First-principles data

Formula  Symmetry  Case  Theory  Remark  Result  measured
monoclinic Nb10C7  C2/m  (110)-oriented surface, 9.7 Å film  GAM  -  work function 3.77 eV  -
orthorhombic BaAu  Pnma  (100)-oriented surface, 16.5 Å film  rMS-RPBEl  doubtful: it includes the strain energy of another functional's geometry  surface energy 0.47 J/m2  -
cubic NbVMo2  Fm-3m  (110)-oriented surface, 6.6 Å film  PET-MAD-S 1.6 (machine-learned potential)  -  surface energy 2.65 J/m2  -
tetragonal MoRh6Sn  P4/mmm  -  DFT (PBEsol)  -  volume 14.4 Å³/atom  -
tetragonal Ti2Ir2Sn  P4/mbm  neutral Ti monovacancy, 30-atom cell  HSE12s  -  density of states within about 0.4 eV of the Fermi level 0.417 states/eV per atom  -
tetragonal AgIn4AlTe8  P-42m  I incorporated on the Te sublattice (next to 1 Al and 2 In), 6.25% I  HSE06 hybrid DFT  -  computed widest gap near the Fermi level 0.961 eV; computed gap between filled and empty levels 0.000 eV  -
hexagonal MoRu3  P63/mmc  -  SevenNet-l3i5 (machine-learned potential)  -  bulk modulus 304 GPa  -
BaSbO2Cl  Cmcm  -  HSE06 hybrid DFT  -  volume 21.1 Å³/atom  volume = 20.63 Å³/atom (diffraction)
γ-Ba4Ta2O9  P63/m  -  HSE06 hybrid DFT  -  computed widest gap near the Fermi level 5.615 eV; computed gap between filled and empty levels 5.615 eV  -
monoclinic Hg3SSe2  Cc  In incorporated on the Hg sublattice (site 3 of 3), 1 in 18  HSE06 hybrid DFT  -  computed gap between filled and empty levels 0.000 eV  -
orthorhombic ordered Ge2.5Si1.5C  Imm2  -  PET-OMAD-S (machine-learned potential)  -  formation energy 0.34 eV/atom  -
tetragonal CaCu2GeSe4  I-42m  (100)-oriented surface, 12.2 Å film  r²SCAN+rVV10+SOC  doubtful: it includes the strain energy of another functional's geometry  surface energy 0.78 J/m2  -
orthorhombic TiTaNi2Si4  Pmm2  -  DFT (PBEsol)  -  formation energy -0.48 eV/atom  -
monoclinic Sr2Zr3O8  C2/m  (110)-oriented surface, 16.9 Å film  HISS  -  electron affinity 1.20 eV  -
rhombohedral InAsF6  R-3  (11-20)-oriented surface, 3.8 Å film  HSE06 hybrid DFT  -  surface energy 0.07 J/m2  -
trigonal Y2C  P-3m1  -  r²SCAN+SOC  -  computed band gap 0.00 eV  Y2C (R-3m): band gap = 0 eV (metallic, no gap)
rhombohedral MgAg3Ga3  R-3  (10-11)-oriented surface, 12.2 Å film  DFT (PBEsol)  -  surface energy 0.89 J/m2  -
trigonal CaAuAs  P31m  Ge incorporated on the As sublattice (next to 3 Au and 6 Ca), 1 in 9  r2SCAN meta-GGA  -  lattice constant a 7.201 Å; lattice constant c 4.239 Å; mean distance from the doped site to its 9 nearest neighbours 2.891 Å; change in volume per atom 0.172 %  -
monoclinic ordered Ga0.5Al0.5N  Cm  (010)-oriented surface, 4.7 Å film  DFT (PBEsol)  -  surface energy 2.24 J/m2  -
ZrTiO4  I41md  (110) surface, 4.7 Å film  r2SCAN meta-GGA  -  surface energy 1.00 J/m2  -
orthorhombic RbSrCl3  Pnma  (001)-oriented surface, 15.2 Å film  r²SCAN+SOC  -  ionization potential 7.06 eV  -
IrCo5  Cm  neutral Co vacancy (site 2 of 5), 36-atom cell, Co-rich  DFT (PBEsol)  -  formation energy 2.23 eV  -
SrSnP2O8  C2/m  Ti substituting for P, 1 in 6  HSE06 hybrid DFT  -  lattice constant a 8.319 Å; lattice constant b 5.346 Å; lattice constant c 7.488 Å; mean distance from the doped site to its 4 nearest neighbours 1.805 Å; change in volume per atom 2.744 %  -
tetragonal LaNi2SnP  P4/nmm  (100)-oriented surface, 6.4 Å film  DFT-LDA  -  density of states within about 0.2 eV of the Fermi level 0.610 states/eV per atom  -
orthorhombic La2ZrTiO7  Imma  neutral La-on-Ti antisite defect, 44-atom cell  r2SCAN meta-GGA  -  net spin moment of the cell 1 μB; largest spin moment on one atom 0.305 μB  -
tetragonal TaWN  P4/nmm  (100)-oriented surface, 4.6 Å film  r²SCAN+SOC  -  surface energy 3.58 J/m2  -
huntite CaMg3C4O12  -  P incorporated on the O sublattice (site 2 of 3), 1 in 24  HSE06 hybrid DFT  -  substitution energy 6.91 eV  -
monoclinic Sc6SnGeS4  C2/m  -  WC  doubtful: it includes the strain energy of another functional's geometry  energy of mixing from Sc3GeS2 and Sc3SnS2 in the P-3m1 structure 37.53 meV/atom  -
monoclinic TiC2O6  P21/c  -  HSE06 hybrid DFT  -  lattice constant a 4.746 Å; lattice constant b 7.955 Å; β of the conventional cell 121.1 °  -
monoclinic Ba2Ca3Ag2  C2/m  (110)-oriented surface, 12.6 Å film  r²SCAN+SOC  doubtful: it includes the strain energy of another functional's geometry  surface energy 0.52 J/m2  -
tetragonal Pd5CuAs  P4/mmm  neutral Pd-on-Cu antisite defect, 28-atom cell  r²SCAN-L  -  density of states within about 0.4 eV of the Fermi level 0.617 states/eV per atom  -
monoclinic CaNi4Al8  C2/m  neutral Ca-on-Ni antisite defect, 26-atom cell, from the pure elements  r2SCAN meta-GGA  -  formation energy 4.89 eV  -